| Compound | Space group | System | lab value | Method | Remark | Result |
|---|---|---|---|---|---|---|
| Al3As2Sb | P3m1 | -1.5% biaxial strain in the (11-20) plane | - | PET-OMat-S+D3(BJ) (machine-learned potential) | - | energy relative to the unstrained cell 4.732 meV/atom; mean in-plane stress, positive in tension -2.021 GPa |
| tetragonal HfSrO3 | I4/mcm | - | HfSrO3 (cubic perovskite, Pm-3m): band gap 6.1 eV | PBE | - | computed band gap 4.07 eV |
| ordered Hf0.5Ti0.5B | R-3m | - | - | PBE | - | resistivity times mean free path, ρλ (in the basal plane) 8.169 10⁻¹⁶ Ω m²; resistivity times mean free path, ρλ (along c) 8.376 10⁻¹⁶ Ω m² |
| GeSc4Te7 | P-3m1 | +1.6% biaxial strain in the (0001) plane, other dimensions held | - | HSEsol | - | computed band gap 1.21 eV |
| Al2Zr5C3 | R-3m | - | - | PBEsol | - | density of states within about 0.2 eV of the Fermi level 0.311 states/eV per atom |
| SrKCO3F | P-6m2 | (0001) in-plane biaxial strain of +1% | unstrained SrKCO3F (P-6m2): optical gap 6.36 eV (single crystal, UV transmission cut-off wavelength) | HSE06@PBE | - | computed band gap 5.80 eV |
| SnSi7C8 | P3m1 | -3% uniaxial strain along [11-20] | - | HSE06@PBE | - | computed smallest direct gap 2.941 eV |
| ZnMgGe2O6 | R3 | - | - | MACE-MPA-0+D3(BJ) (machine-learned potential) | - | volume 10.0 Å³ per atom |
| TiZrZn2O6 | R3 | - | - | rigid-ion Morse (force field) | without LO-TO splitting | highest zone-center phonon frequency 796 cm⁻¹ |
| In2S3 | R-3 | - | In2S3 (R-3c): volume 21.83 Å³/atom (diffraction) | PBE | - | volume 23.9 Å³ per atom |
| In4TeSe2S | P3m1 | - | - | HSE06 | - | computed smallest direct gap 0.980 eV |
| CdBe2N2 | P-3m1 | on the lattice of MgBe2N2 | - | WC | - | hole mass (harmonic mean over directions) 0.565 m_e |
| NaH2N | I-4 | under 2 GPa pressure | - | r²SCAN | doubtful | hole mass (harmonic mean over directions) 4.826 m_e |
| orthorhombic ZnSb | Pbca | -2% [100] uniaxial strain | - | HSE06 | - | computed smallest direct gap 1.034 eV |
| Mg2Li2NP | R3m | - | - | SevenNet-0 (machine-learned potential) | - | volume 13.9 Å³ per atom |
| ordered RuGe0.5Si0.5 | Pmn2_1 | (001) in-plane biaxial strain of +0.5% | - | PBEsol | - | density of states within about 0.2 eV of the Fermi level 0.701 states/eV per atom; energy relative to the unstrained cell 0.674 meV/atom; mean in-plane stress, positive in tension 1.762 GPa |
| Al3Ru2 | P6_3/mmc | - | - | PBEsol | - | formation energy -0.15 eV per atom |
| Ga2BAs3 | P3m1 | - | - | HSE06 | - | computed smallest direct gap 0.835 eV |
| NbZrBa2O6 | P4/mmm | - | - | PBE | - | formation energy -3.02 eV per atom |
| rock salt CaS | - | (001) in-plane biaxial strain of -1.5% | unstrained CaS (NaCl type, Fm-3m): smallest direct gap 5.34 eV (single crystal, 2 K, direct gap at X point) | GW (G0W0@LDA) | - | computed smallest direct gap 5.005 eV |
| Ruddlesden-Popper Sr2TiO4 | I4/mmm | at 15 GPa | Sr2TiO4 (I4/mmm) at ambient pressure: highest zone-centre phonon 578 cm⁻¹ (powder, Raman) | rigid-ion Morse (force field) | without LO-TO splitting | highest zone-center phonon frequency 819 cm⁻¹ |
| Al8MoTi3 | Amm2 | - | - | PBEsol | - | density of states within about 0.4 eV of the Fermi level 0.561 states/eV per atom |
| CrPtO2 | C2/m | - | - | PBE | - | volume 11.3 Å³ per atom |
| VTiO4 | I-4m2 | starting from the F222 structure | - | PBEsol | - | density of states within about 0.2 eV of the Fermi level 0.515 states/eV per atom; spin polarisation near the Fermi level 88.85 %; largest spin moment on one atom 0.720 μB; energy relative to the Pmn21 structure -36.50 meV/atom |
| VSSe | P-6m2 | (0001) in-plane biaxial strain of +2% | - | PBE+D3(BJ) | - | volume 18.3 Å³ per atom |
| MoZrS4 | P-6m2 | -0.8% [0001] uniaxial strain | - | PBE+D3(BJ) | doubtful | density of states within about 0.2 eV of the Fermi level 0.175 states/eV per atom |
| Ti2PbSrO6 | Pmm2 | under 8 GPa pressure | - | PET-MAD-S 1.6 (machine-learned potential) | - | volume 11.6 Å³ per atom |
| InBN2 | P3m1 | - | - | PBE0 | - | computed band gap 2.63 eV |
| NbTaSc2O8 | P2 | -0.75% [001] uniaxial strain | - | PBE | - | volume 11.8 Å³ per atom |
| PdCoSi2Ge2 | R-3m | - | - | PBE | - | density of states at the Fermi level 0.279 states/eV per atom |
| ordered GaTe0.5Se0.5 | R3m | (0001) in-plane biaxial strain of -1.5% | GaTe0.5Se0.5 (alloy, monoclinic, C2/m): band gap 1.8 eV (nanostructure, photoluminescence) | GW (G0W0@PBE) | - | computed band gap 1.15 eV |
| ordered HgS0.75Se0.25 | P3m1 | - | - | r²SCAN | without LO-TO splitting | highest zone-center phonon frequency 274 cm⁻¹ |